First-principles data

GGA-PBEsol predicts that Nb2Tc (I4/mmm) (compare: elements) has a band gap in PBEsol of 0.00 eV.
GGA-PBEsol predicts that Ti2NiB3 (Cmcm) (compare: mixture) has a band gap in PBEsol of 0.00 eV.
Experimentally, CoTe2 (Pnnm) has a band gap of 0 eV (a metal, no gap). GGA-PBEsol gives orthorhombic cobalt ditelluride (Pnnm) (compare: elements) a band gap in PBEsol of 0.00 eV.
Experiment gives BeAl2O4 (Pnma) a band gap of 9.0 eV (single crystal, 300 K, estimate from VUV reflection and luminescence excitation spectra). GGA-PBEsol predicts that beryllium aluminum oxide (Fd-3m) (compare: structure) has a band gap in PBEsol of 6.55 eV.
GGA-PBEsol predicts that TiV3Co2AlB12 (Imm2) (compare: mixture) has a band gap in PBEsol of 0.00 eV.